DFT results

## CuInSe2 in R3m, iodine incorporated on the selenium sublattice (I_Se) (next to 1 Cu and 3 In), 25% I
GGA-PBE results
lattice parameter a: 4.119 Å
cell length c: 23.03 Å
average distance from the dopant site to its 4 nearest neighbors: 3.119 Å
change in average atomic volume: 10.89 %

## skippenite (Bi2Se2Te), arsenic incorporated on the selenium sublattice (As_Se), 12.5% As
PBE+D3(BJ) results
lattice parameter a: 4.199 Å
cell length c: 28.83 Å
average distance from the dopant site to its 3 nearest neighbors: 2.865 Å
change in average atomic volume: -1.437 %

## Na2PS3 in C2/m, potassium incorporated on the sodium sublattice (K_Na) (site 2 of 2), 1 in 12
r²SCAN results
lattice parameter a: 6.774 Å
b lattice parameter: 11.27 Å
cell length c: 7.660 Å
average distance from the dopant site to its 6 nearest neighbors: 3.045 Å
change in average atomic volume: 2.861 %

## Ti3VSi2Ge2 in Pmmm, Al substituting for Ge, 1 in 8
r²SCAN results
lattice parameter a: 3.594 Å
b lattice parameter: 4.369 Å
cell length c: 7.520 Å
average distance from the dopant site to its 12 nearest neighbors: 2.735 Å
change in average atomic volume: -0.357 %

## MoPI in P63mc
r2SCAN+D3(BJ) results
lattice parameter a: 3.379 Å
cell length c: 12.60 Å
ρ: 6.762 g/cc
average distance from each atom to its closest neighbor: 2.554 Å
mean layer spacing: 6.302 Å

## Cd3SeTe2 in Imm2
GGA-PBEsol results
lattice parameter a: 4.502 Å
b lattice parameter: 13.50 Å
cell length c: 6.341 Å

## WO3 in Cmcm
GGA-PBEsol results
lattice parameter a: 5.450 Å
b lattice parameter: 5.463 Å
cell length c: 7.506 Å

## In2SeS, sheet
GGA-PBE results
lattice parameter a: 3.989 Å
vertical distance between the top and bottom atoms: 5.273 Å

## TiSnS2Te2 in P3m1
r2SCAN+D3(BJ) results
lattice parameter a: 3.736 Å
cell length c: 12.74 Å

## TiTaC2 in R-3m
GGA-PBEsol results
lattice parameter a: 3.097 Å
cell length c: 15.11 Å

## zincblende ZnO
GGA-PBE results
lattice parameter a: 4.629 Å
ρ: 5.450 g/cc
average distance from each atom to its closest neighbor: 2.004 Å
closest atom–atom distance: 2.004 Å
lab value: a = 4.47 Å (zinc-blende); ZnO (zincite, P63mc): density = 5.675 g/cm³ (298 K, theoretical, from X-ray diffraction)

## SnCN2H5I3 in Amm2
DFT-LDA results
lattice parameter a: 6.270 Å
b lattice parameter: 8.562 Å
cell length c: 8.700 Å
ρ: 3.872 g/cc
average distance from each atom to its closest neighbor: 1.678 Å
mean I–neighbor distance (5 nearest neighbors): 3.037 Å
lab value: a = 6.329, b = 8.955, c = 8.946 Å (340 K, diffraction, on the paper's own axes)

## CoNi3Si4 in Pm, Ge substituting for Si (site 3 of 4), 1 in 16
GGA-PBEsol results
lattice parameter a: 5.131 Å
b lattice parameter: 3.266 Å
cell length c: 5.628 Å
average distance from the dopant site to its 8 nearest neighbors: 2.440 Å
change in average atomic volume: 0.691 %

## MgHg2S3 in P3m1
r²SCAN results
lattice parameter a: 4.138 Å
cell length c: 10.08 Å
ρ: 5.795 g/cc
average distance from each atom to its closest neighbor: 2.509 Å
closest atom–atom distance: 2.447 Å

## SbTaSe4 in Cm
PBE+D3(BJ) results
lattice parameter a: 12.52 Å
b lattice parameter: 3.553 Å
cell length c: 6.617 Å
ρ: 7.106 g/cc
average distance from each atom to its closest neighbor: 2.613 Å
conventional unit cell angle β: 100.8 deg

## α-cristobalite SiO2 in P41212, Ge substituting for Si, 1 in 8
DFT-LDA results
lattice parameter a: 4.942 Å
cell length c: 6.864 Å
average distance from the dopant site to its 4 nearest neighbors: 1.728 Å
change in average atomic volume: -0.892 %